Simulation summary

## monoclinic Ga6SbBi5 (No. 8), ε_[010] = -4.5%, uniaxial
r2SCAN results
theoretical band gap: 0.00 eV

## Ru2Co2Cu3Al7 (P4mm)
AM05 results
theoretical band gap: 0.00 eV

## trigonal YScInN3 (No. 156)
HSEsol results
theoretical band gap: 2.18 eV

## rhombohedral Al2O3 (No. 167), in the unit cell of Ga2O3
LAK results
theoretical band gap: 5.24 eV
observed: unstrained Al2O3 (R-3c): band gap 9.0 eV

## rhombohedral LiBiSe2 (No. 166)
HSE06@PBE results
theoretical band gap: 1.47 eV

## h-BN
PBE+D2 results
theoretical band gap: 3.54 eV
observed: band gap 6.4 eV (hexagonal, approximate)

## rhombohedral Mn2RuNbO6 (No. 146)
PW91 results
remark: not the ground state
theoretical band gap: 0.00 eV

## alpha-KBH4 (No. 216), +2% [110] uniaxial strain, lateral dimensions fixed
WC results
theoretical band gap: 6.02 eV

## GaN, ε_[0001] = +1%, uniaxial
PBE+D3(BJ)+SOC results
theoretical band gap: 1.96 eV
observed: unstrained GaN (P63mc): band gap 3.4 eV (bulk)

## monoclinic Cu2InScO4 (No. 10)
PW91 results
theoretical band gap: 1.23 eV

## orthorhombic HfTi3Si8 (No. 44)
r2SCAN results
theoretical band gap: 0.00 eV

## trigonal InGa7P8 (No. 156), (0001) biaxial strain, ε = +3%
HSE06@PBE results
theoretical band gap: 1.33 eV

## orthorhombic Pb2FeNbO6 (No. 25)
PBE results
remark: doubtful
theoretical band gap: 0.55 eV
observed: PbFe0.5Nb0.5O3 (perovskite, Cm): band gap 2.55 eV (powder, UV-Vis spectroscopy)

## ZnSe
PBE0 results
theoretical band gap: 3.09 eV
observed: band gap 2.82 eV (zincblende, 0 K)

## monoclinic Y2ScInN4 (No. 8), (001) biaxial strain, ε = +1%
PBE0+D3(BJ)-ATM results
theoretical band gap: 2.68 eV

## orthorhombic NbMoN2 (No. 25)
r²SCAN+rVV10 results
theoretical band gap: 0.00 eV